First-principles data

Compound	Space group	System	Method	Remark	Largest local spin magnetic moment μ_spin [μB]	experiment
NiAgCu3	R3m, rhombohedral	(11-20) surface plane, 3.9 Å film	PBEsol	-	0.610	-
WVO4	I41md, tetragonal	(110) surface plane, 4.7 Å film	HSE06	-	1.476	-
Mn3WO6	R3, rhombohedral	-	PBEsol	-	3.989	ordered moment = 4.4 μB (Ni3TeO6-type, for Mn, 5 K, neutron powder diffraction)
ZnReF6	R-3, rhombohedral	(11-20) surface plane, 7.8 Å film	HSE06	-	1.791	-
Cs2NaGaF6	R-3m	Sr substituting for Cs (19-fold site), 1 in 8	B3LYP	doubtful: differences from other cells or methods may come from unequal k-meshes, smearings or other settings	0.464	-
Cs4NiO4	C2/m	-	r²SCAN	-	0.966	-
Mg2TaN3	C2/m, monoclinic	Mo_Ta center, 1 in 6	TM	doubtful: differences from other cells or methods may come from unequal k-meshes, smearings or other settings	0.643	-
Ni2PtF8	C2/m, monoclinic	-	GAM	not the ground state	1.659	-
CuO2F2	C2/m	-	TASK	-	0.839	-
SrRuIrO6	P312, trigonal	-	AK13	doubtful: the moment doesn't fit the electron count, so bands are partly filled on this k-mesh	0.366	-
CdVO3	Pnma, orthorhombic	(100) surface plane, 14.3 Å film	r²SCAN	-	0.787	-
YCrPt6	P4/mmm	neutral Pt vacancy (next to 8 Pt and 4 Y), 32-atom cell	HSE06	-	3.473	-
orthorhombic magnesium silicon nitride	Pna21, orthorhombic	Re_Mg center, 12.5% Re	r²SCAN	doubtful: differences from other cells or methods may come from unequal k-meshes, smearings or other settings	0.455	-
Fe3Sn	Pm-3m	(111) surface, 6.5 Å film	PBEsol	-	2.371	-
Mn2FeGeN	I4/mcm	-	HSE06	-	2.770	-
Ca3CrN3	Cmcm, orthorhombic	V_Ca⁰ center (site 1 of 2), 28-atom cell	HISS	doubtful: differences from other cells or methods may come from unequal k-meshes, smearings or other settings	0.854	-
FeCuO3	R-3, rhombohedral	(0001) surface plane, 13.6 Å film	LDA+U	not the ground state	3.497	-
NaNpCO5	Pmn21, orthorhombic	-	r²SCAN	-	1.556	-
PaCl4	I41/amd	(001) surface, 7.5 Å film	PBEsol	-	0.974	-
GdAlO3 (gadolinium orthoaluminate)	Imma, orthorhombic	-	r²SCAN	-	6.924	GdAlO3 (Pnma): ordered moment = 6.1 μB (for Gd, below 0.83 of the Néel temperature, neutron diffraction)
NiTa2O6	P42/mnm	-	TASK	-	1.711	ordered moment = 1.93 μB (tri-rutile, for Ni, 2 K, neutron powder diffraction)
Ba2VO4	Fmmm, orthorhombic	-	v2-sregTM	doubtful: the result may owe much to the strain of another method's geometry	0.926	-
AgNiO2	-	(001) film, about 7 Å thick (on the ordered crystal's own axes)	HSEsol	-	0.911	-
Ni2Ge3O8	C2/m, monoclinic	(110) surface plane, 9.8 Å film	r2SCAN+rVV10	-	1.676	-